First-principles data

When RbHg2F6 (Fm-3m) is calculated with r²SCAN, the density is 5.86 g/cm³, the energy relative to the most stable decomposition products is 37 meV/atom, the atomization energy per atom is 2.56 eV per atom and the DOS at the Fermi level is 0.25 per eV per atom.
When triclinic HfMoO7Te (P1, no. 1) is calculated with r2SCAN+D4, the atomic volume is 17.4 Å³ per atom.
When orthorhombic Pr2SiB5 (Cmmm, no. 65) is calculated with GGA-PBE (remark: 4f moments left out), the net spin moment is 0.00 μB per atom.
We ran r²SCAN on rhombohedral Ni14La2Si3 (R32, no. 155) and found that its net spin moment is 0.00 μB per atom.
We ran r2SCAN+rVV10 on monoclinic tantalum pentabromide (TaBr5) (C2/m, no. 12) and found that its calculated bandgap is 2.17 eV.
When monoclinic HfNa3F7 (Cm, no. 8) is calculated with HSE06, the calculated bandgap is 8.42 eV.
We ran r²SCAN on orthorhombic Ni3Mn2La (Amm2, no. 38) and found that its density is 7.53 g/cm³, its atomization energy per atom is 4.25 eV per atom and its DOS at the Fermi level is 0.729 per eV per atom.
When triclinic PtCuF6 (P-1, no. 2) is calculated with r²SCAN, the atomic volume is 12.1 Å³ per atom. As measured, it has a volume of 12.28 Å³/atom (diffraction).
We ran r²SCAN on tetragonal VFeK2S4 (P4_222, no. 93) and found that its E_f is -1.22 eV per atom.
When hexagonal InAuYb (P-62m, no. 189) is calculated with r²SCAN, the density is 11.66 g/cm³, the energy relative to the most stable decomposition products is -43 meV/atom, the atomization energy per atom is 3.42 eV per atom and the DOS at the Fermi level is 0.95 per eV per atom.
We ran an optimally tuned hybrid (PBE-based) on Na2BaSi2O6 (P21) and found that its optimally tuned short-range exact-exchange fraction is 38.5 % and its spread of the WF selected for tuning is 0.91 Å².
We ran r2SCAN+rVV10 on monoclinic MnS2O7 (C2, no. 5) and found that its calculated bandgap is 4.20 eV.
We ran r2SCAN+rVV10 on scacchite (MnCl2) (R-3m) and found that its calculated bandgap is 3.25 eV.
We ran r²SCAN on rhombohedral ThHoAsSe (R3m, no. 160) and found that its shear modulus is 42 GPa and its modulus of elasticity in tension is 109 GPa.
When orthorhombic Au2Ca (Imma, no. 74) is calculated with GGA-PBE, the calculated bandgap is 0.00 eV.
We ran r²SCAN on monoclinic ordered NiSe1.5S0.5 (P2/m, no. 10) and found that its density is 5.95 g/cm³, its energy relative to the most stable decomposition products is 26 meV/atom and its atomization energy per atom is 3.63 eV per atom.
We ran r2SCAN+U on triclinic Ni3(SeO3)3·H2O (P-1, no. 2) (remark: the magnetic order is undecided) and found that its maximum magnetic moment on an individual atom is 1.72 Bohr magnetons, its magnetisation μ0M is 0.00 T and its magnetic energy difference ΔE = E_other − EFM (lowest-energy other order) is -8 meV per magnetic atom. In experiments on it, the ordered moment is 2 μB (triclinic selenite hydrate, for Ni, 2 K, neutron powder diffraction).
When tetragonal AuPtPd (P4/nmm, no. 129) is calculated with r²SCAN, the net spin moment is 0.00 μB per atom.
When cubic AuMgSb (F-43m, no. 216) is calculated with r²SCAN, the net spin moment is 0.00 μB per atom.
We ran GGA-PBE on orthorhombic ZrAgKSe3 (Cmcm, no. 63) and found that its E_f is -1.05 eV per atom.
We ran GGA-PBE on Be7Se2Br10 (C222) and found that its calculated direct gap Eg^dir is 4.50 eV.
When Na2Pd(SeO4)2 (P-1) is calculated with r²SCAN, the calculated bandgap is 2.10 eV.
When monoclinic P2Te3 (Cm, no. 8) is calculated with r2SCAN+rVV10, the atomic volume is 28.6 Å³ per atom.
When trigonal Nb2CCl2 (P-3m1, no. 164) is calculated with r2SCAN+rVV10, the E_f is -1.25 eV per atom.